Calculated properties

r2SCAN+rVV10 gives trigonal CoNi<sub>2</sub> (P-3m1) (shear strain of +4.5% between the [1-100] and [0001] directions) a DOS near E<sub>F</sub> (about ±0.2 eV) of 1.008 states/eV per atom, a Fermi-surface average of v<sub>F</sub> of 3.582 10⁵ m/s, a spin polarisation of the electronic states near the Fermi level of -72.73 % and a highest spin magnetic moment among all atomic sites of 1.919 μB.
DFT (PBE) predicts that tetragonal Sr<sub>3</sub>Hf<sub>2</sub>SnO<sub>9</sub> (P4/mmm) has an enthalpy of formation of -2.98 eV/atom.
DFT (PBE) predicts that Sr4V3O10 (I4/mmm) (-1% biaxial strain in the (001) plane) has an a-axis length of 3.812 angstrom, a c-axis length of 28.48 angstrom, a volumetric mass density of 5.323 g/cm³, a mean NN distance of 2.089 angstrom, a d<sub>min</sub>(O–first shell) of 1.906 angstrom and a longest O–neighbour distance in the first coordination sphere of 2.002 angstrom.
HSE06@PBE predicts that hexagonal Ca<sub>2</sub>NH (P-6m2) (at 6 GPa) has a theoretical band gap of 2.35 eV.
DFT (PBEsol) gives trigonal CdZn<sub>3</sub>S<sub>4</sub> (P3m1) a cell volume per atom of 20.5 Å3/atom.
GW (G0W0 from PBE) gives trigonal Ga<sub>5</sub>AlP<sub>6</sub> (P3m1) a theoretical band gap of 2.13 eV.
r2SCAN meta-GGA predicts that Ca2AuAgSb4 (P-4m2) has a cell volume per atom of 25.3 Å3/atom.
PET-OMAD-S (machine-learned potential) gives Ba2LaNbO6 (C2/m) (-2.4% biaxial strain in the (001) plane) a strain energy per atom of 7.554 meV atom⁻¹ and a mean in-plane stress (negative in compression) of -3.356 GPa.
PET-MAD-S 1.6 (machine-learned potential) predicts that trigonal AlMoN<sub>2</sub> (P-3m1) has a cell volume per atom of 9.1 Å3/atom.
HSE06 hybrid DFT predicts that chalcopyrite AgGaS<sub>2</sub> has a theoretical min. direct gap of 2.180 eV. As measured, AgGaS2 (I-42d) has a band gap of 2.56 eV.
SevenNet-l3i5 (machine-learned potential) predicts that a freestanding sheet of In<sub>3</sub>Ga<sub>5</sub>Se<sub>8</sub> (biaxial strain ε<sub>∥</sub> = +2%) has a strain energy per atom of 6.058 meV atom⁻¹ and a mean in-plane 2D stress (positive = tensile) of 1.400 N/m.
PBE+U gives Na2VOF5 (P31) a total magnetic moment per atom of 0.00 μ_B/atom.
DFT (PBEsol) predicts that rhombohedral Co<sub>3</sub>NiSi<sub>4</sub> (R3) (constrained to the Co<sub>3</sub>PdSi<sub>4</sub> lattice) has a theoretical band gap of 0.00 eV.
PET-OMat-S (machine-learned potential) predicts that monoclinic Pb<sub>6</sub>OTe<sub>5</sub> (C2/m) has a cell volume per atom of 33.7 Å3/atom.
DFT-LDA predicts that cubic Hf<sub>3</sub>ZrN<sub>4</sub> (Pm-3m) has a DOS near E<sub>F</sub> (about ±0.2 eV) of 0.302 states/eV per atom, a shear modulus (VRH average) of 179.7 GPa, a Young's modulus (Voigt–Reuss–Hill average) of 449.8 GPa, an elastic constant C<sub>11</sub> of 683.3 GPa, an elastic constant C<sub>12</sub> of 111.7 GPa and an elastic constant C<sub>44</sub> of 130.4 GPa.
DFT-LDA gives face-centered cubic Ir an elastic constant C<sub>44</sub> of 293.1 GPa, a Poisson's ratio (Hill) of 0.244, a polycrystalline P-wave velocity of 5.671 km s⁻¹, a polycrystalline transverse sound velocity of 3.302 km s⁻¹ and a Debye characteristic temperature from elastic data of 454.3 K. Measurements on it find a C44 of 262 GPa (fcc), a Poisson's ratio of 0.26 (fcc, 298 K, annealed), a longitudinal speed of sound of 5380 m/s (fcc, 293 K), a transverse speed of sound of 3050 m/s (fcc) and a Debye temperature of 425 K (fcc, 0 K).
DFT (PBE) gives monoclinic Li<sub>2</sub>ZrO<sub>3</sub> (-1% isotropic strain within the (001) plane) a cell volume per atom of 10.2 Å3/atom.
DFT (PBE) predicts that rhombohedral Ga<sub>3</sub>NO<sub>3</sub> (R-3m) (+2% [11-20] uniaxial strain) has a mean transverse strain ε<sub>trans</sub> of -0.530 %.
DFT-LDA predicts that tetragonal CoAgAl<sub>2</sub> (P4/mmm) (-1% [001] uniaxial strain) has a theoretical band gap of 0.00 eV.
DFT (PBE) gives Sn4Ge3C (P-43m) (at 4.5 GPa) an a-axis length of 5.799 angstrom, a volumetric mass density of 6.002 g/cm³, a mean NN distance of 2.395 angstrom, a d<sub>min</sub>(Ge–first shell) of 2.601 angstrom, a longest Ge–neighbour distance in the first coordination sphere of 2.601 angstrom and a relative volume change of -6.677 %.
GFN1-xTB (tight binding) gives hexagonal NbW<sub>3</sub>S<sub>8</sub> (P-6m2) a DOS near E<sub>F</sub> (about ±0.4 eV) of 0.263 states/eV per atom, a shear modulus (VRH average) of 27.70 GPa, a Young's modulus (Voigt–Reuss–Hill average) of 72.05 GPa, an elastic constant C<sub>11</sub> of 180.0 GPa, an elastic constant C<sub>12</sub> of 40.97 GPa and an elastic constant C<sub>13</sub> of 14.51 GPa.
DFT (PBEsol) predicts that monoclinic Ge<sub>7</sub>Si<sub>9</sub> (Pm) (-1.2% isotropic strain within the (010) plane) (remark: doubtful: the gap is so narrow that the bands may be inverted) has an effective mass of electrons of 0.25 m_e.
DFT-LDA gives CuSnO2 (Pmm2) a DOS near E<sub>F</sub> (about ±0.4 eV) of 0.408 states/eV per atom and a highest spin magnetic moment among all atomic sites of 0.000 μB.
DFT (PBEsol) predicts that trigonal EuCd<sub>2</sub>As<sub>2</sub> (P-3m1) has a total magnetic moment per atom of 1.40 μ_B/atom. As measured, it has a saturation moment per atom of 1.42 μB (trigonal layered, in a saturating field, 2 K, SQUID magnetisation).